{"formula": "Ti₂MnSe₃S₃", "sg": "Cm", "xc": "HISS", "net spin moment [μB per atom]": 0.33}
{"formula": "In3GaTe4", "sg": "Pmmm", "xc": "DFT-LDA", "remark": "doubtful: it includes the strain energy of another functional's geometry", "E_f [eV atom⁻¹]": -0.28}
{"formula": "MgHg₃Te₄", "sg": "R3m", "xc": "r2SCAN+rVV10", "remark": "doubtful: it includes the strain energy of another functional's geometry", "E_f [eV atom⁻¹]": -0.37}
{"formula": "Sc3AuGa3Ge2", "sg": "P-62m", "xc": "vdW-DF-cx", "E_f [eV atom⁻¹]": -0.65}
{"formula": "IrPtRh₄Ni₂Al₈", "sg": "Imm2", "case": "-3% uniaxial strain along [001]", "xc": "r²SCAN", "density of electronic states g(E) within roughly 0.4 eV on either side of the Fermi level [states/eV per atom]": 0.417, "strain energy per atom [meV per atom]": 5.261, "uniaxial normal stress (compression negative) [GPa]": -0.022}
{"formula": "Pb2CdBeSe4", "sg": "P3m1", "xc": "r2SCAN+rVV10", "electron effective mass m* [m₀]": 0.73}
{"formula": "UAsSe", "sg": "P4/nmm", "xc": "MACE-MPA-0 (machine-learned potential)", "polycrystalline shear modulus in the Voigt-Reuss-Hill approximation [GPa]": 49.65, "polycrystalline Young's modulus (Hill) [GPa]": 124.0, "C11 [GPa]": 150.0, "C12 [GPa]": 83.85, "C13 [GPa]": 45.74, "C33 [GPa]": 111.4}
{"formula": "LaAuO₂", "sg": "Pnnm", "case": "+1.5% biaxial strain in the (010) plane", "xc": "HLE17", "directional harmonic mean hole mass ⟨1/mh*⟩⁻¹ [m₀]": 1.324}
{"formula": "B₄SbAsP₂", "sg": "Pm", "case": "+4.5% shear strain between [010] and [001]", "xc": "evGW0@r2SCAN", "theoretical Eg^dir [eV]": 1.306}
{"formula": "FeSi₅", "sg": "I4/mcm", "xc": "PET-OMat-S (machine-learned potential)", "polycrystalline shear modulus in the Voigt-Reuss-Hill approximation [GPa]": 43.65, "polycrystalline Young's modulus (Hill) [GPa]": 117.2, "C11 [GPa]": 230.7, "C12 [GPa]": 54.51, "C13 [GPa]": 69.23, "C33 [GPa]": 270.3}
{"formula": "Pb₄SnSe₂Te₃", "sg": "R3m", "xc": "r²SCAN", "E_f [eV atom⁻¹]": -0.52}
{"formula": "Co₃Ni", "sg": "P6̄m2", "xc": "AM05", "density of electronic states g(E) within roughly 0.2 eV on either side of the Fermi level [states/eV per atom]": 0.982, "mean Fermi speed [10⁵ m/s]": 2.996, "spin polarization around the Fermi energy [%]": -67.08, "highest spin magnetic moment among all atomic sites [μ_B]": 1.577}
{"formula": "Pb₃ZnS₄", "sg": "P4̄3m", "xc": "GGA-PBEsol", "remark": "doubtful: the gap is so narrow that the bands may be crossed or inverted", "theoretical Eg^dir [eV]": 1.186}
{"formula": "MoSnSe₄", "sg": "Imm2", "xc": "rev-vdW-DF2", "mean atomic volume [Å³ per atom]": 23.9}
{"formula": "Pd₃Si", "sg": "Pm3̄m", "experiment": "Pd3Si (Pnma): formation enthalpy -252.3 kJ/mol, or -0.65373 eV/atom", "xc": "MACE-MPA-0 (machine-learned potential)", "E_f [eV atom⁻¹]": -0.40}
{"formula": "Ga2As2Se3Te3", "sg": "P2/m", "case": "+1% uniaxial strain along [010]", "xc": "r²SCAN", "density of electronic states g(E) within roughly 0.2 eV on either side of the Fermi level [states/eV per atom]": 0.299, "strain energy per atom [meV per atom]": 0.544, "uniaxial normal stress (compression negative) [GPa]": 0.849}
{"formula": "YSc₂S₃", "sg": "P3̄m1", "case": "-3% uniaxial strain along [11-20]", "xc": "r²SCAN", "cell length a [angstrom]": 3.753, "cell parameter along the c axis [angstrom]": 9.354, "D_calc [g/cm3]": 4.080, "mean nearest-neighbor separation [angstrom]": 2.624, "minimum distance from S to its nearest neighbors [angstrom]": 2.600, "distance from S to its farthest first-shell neighbor [angstrom]": 2.743}
{"formula": "Co6N", "sg": "P-31m", "case": "spins ferromagnetic", "xc": "vdW-DF-C09", "density of electronic states g(E) within roughly 0.2 eV on either side of the Fermi level [states/eV per atom]": 1.241, "spin polarization around the Fermi energy [%]": -48.89, "highest spin magnetic moment among all atomic sites [μ_B]": 1.276}
{"formula": "hexagonal ZrO", "sg": "P6̄2m", "case": "at 15 GPa", "xc": "HSE", "theoretical Eg [eV]": 0.00}
{"formula": "MgB₄", "sg": "Pnma", "case": "+1.2% biaxial strain in the (001) plane", "experiment": "MgB4 (Pnma): a = 5.464, b = 4.428, c = 7.472 Å (diffraction, on the paper's own axes); unstrained MgB4 (Pnma): density 2.495 g/cm³ (pycnometry)", "xc": "HSE", "cell length a [angstrom]": 5.516, "unit cell dimension b [angstrom]": 4.426, "cell parameter along the c axis [angstrom]": 7.343, "D_calc [g/cm3]": 2.503, "mean nearest-neighbor separation [angstrom]": 1.843, "minimum distance from Mg to its nearest neighbors [angstrom]": 2.355}
{"formula": "Mn₃Fe₃Pd₂Ni₄", "sg": "P2/m", "xc": "OFR2", "net spin moment [μB per atom]": 1.88}
{"formula": "Sn2TiS4Se2", "sg": "C2/m", "xc": "r2SCAN+D3(BJ)", "theoretical Eg [eV]": 0.15}
{"formula": "V₃GaC₂", "sg": "P6₃/mmc", "xc": "r²SCAN", "E_f [eV atom⁻¹]": -0.64}
{"formula": "TiPtNiCd", "sg": "I4̄m2", "case": "on the lattice of TiPtNiZn", "xc": "GGA-PBEsol", "net spin moment [μB per atom]": 0.00}
{"formula": "orthorhombic SnSe", "sg": "Pnma", "case": "+2.25% shear strain between [010] and [001]", "xc": "OFR2", "electron effective mass m* [m₀]": 0.22}
{"formula": "HfNb₄", "sg": "C2/m", "xc": "HSE", "mean atomic volume [Å³ per atom]": 18.7}
{"formula": "In₅AlP₆", "sg": "Pm", "xc": "BEEF-vdW", "electron effective mass m* [m₀]": 0.07}
{"formula": "In₅Ga₃P₈", "sg": "C2/m", "xc": "GGA-PBEsol", "polycrystalline shear modulus in the Voigt-Reuss-Hill approximation [GPa]": 37.62, "polycrystalline Young's modulus (Hill) [GPa]": 98.94, "νH": 0.315, "longitudinal wave velocity of the polycrystalline aggregate [km/s]": 4.953, "transverse acoustic velocity vT in polycrystalline form [km/s]": 2.575, "Debye temperature (elastic) [K]": 322.3}
{"formula": "Fe₆GaIn", "sg": "P4/mmm", "xc": "LAK", "remark": "doubtful: it includes the strain energy of another functional's geometry", "E_f [eV atom⁻¹]": 0.11}
{"formula": "Mg₂VPN₄", "sg": "Fmm2", "xc": "vdW-DF-C09", "remark": "doubtful: it includes the strain energy of another functional's geometry", "E_f [eV atom⁻¹]": -1.05}
{"formula": "SrHg2Ga2", "sg": "P4/nmm", "case": "+2% biaxial strain in the (110) plane, other dimensions held", "xc": "r²SCAN", "mean nearest-neighbor separation [angstrom]": 2.888, "minimum distance from Ga to its nearest neighbors [angstrom]": 2.689, "distance from Ga to its farthest first-shell neighbor [angstrom]": 2.795}
{"formula": "NaCuS", "sg": "Cmcm", "xc": "GGA-PBEsol", "electron effective mass m* [m₀]": 0.09}